- orthorhombic Hf4SnZr3 (space group Pmm2), uniaxial [010] strain of -1.5%: r2SCAN D(E) averaged from about 0.2 eV below to about 0.2 eV above EF 0.787 states/eV per atom
- monoclinic GeN8Si4Zr (space group Pm): GFN1-xTB (tight binding) calculated band gap 1.77 eV
- cubic CdY (space group Pm-3m): optB88-vdW atomic volume 26.3 Å^3/atom [measured: volume 25.72 Å³/atom (diffraction)]
- rhombohedral C2N2Nb3V (space group R3m): PET-OMAD-S (machine-learned potential) bulk elastic modulus 288 GPa
- GaSSeTl, sheet: HSE06 (remark: doubtful) ionization potential (IP) 7.15 eV
- orthorhombic ordered Si1.5Ge0.5C (space group Cmc21), pressurized to 8 GPa: PBEsol atomic volume 12.4 Å^3/atom
- orthorhombic ordered Hf0.4Zr0.2Ti0.4N (space group Imm2), (100) in-plane biaxial strain of +1.6%, no out-of-plane cell relaxation: PBE D(E) averaged from about 0.2 eV below to about 0.2 eV above EF 0.417 states/eV per atom, total energy per atom referenced to zero strain 10.48 meV per atom, mean in-plane stress σ∥ (positive = tensile) 9.360 GPa
- orthorhombic LaNaO6Ru2 (space group Imm2): PBEsol (remark: doubtful) atomic volume 11.5 Å^3/atom
- hexagonal Co3Cu (space group P-6m2), strained +1.12% in shear between [1-100] and [0001]: PBEsol net magnetic moment μ 1.21 μB/atom
- rhombohedral Al2BiO6Sc (space group R3): PET-OMat-S (machine-learned potential) bulk elastic modulus 159 GPa
- AlBAs2 (space group R3m): PBEsol (remark: without LO-TO splitting) highest optical phonon frequency at Γ 631 cm^-1
- WP2 (space group C2/m), -0.8% uniaxial strain along [010]: rev-vdW-DF2 atomic volume 14.7 Å^3/atom [measured: unstrained WP2 (C2/m): volume 14.60 Å³/atom (diffraction)]
- rhombohedral Al4Ni3Pt (space group R3), uniaxial [0001] strain of -1%: AM05 (remark: doubtful) D(E) averaged from about 0.2 eV below to about 0.2 eV above EF 0.254 states/eV per atom
- AuBiS2 (space group P-6m2): PBEsol mass density 7.088 g cm⁻³, mean NN distance 2.411 angstrom, cell parameter a 4.074 angstrom, c lattice constant 7.661 angstrom
- orthorhombic ordered Sn0.5Ge0.5 (space group Pmma): PBEsol (remark: doubtful) D(E) averaged from about 0.2 eV below to about 0.2 eV above EF 0.101 states/eV per atom
- trigonal Al3As2Sb (space group P3m1): PBE0@PBE calculated band gap 1.71 eV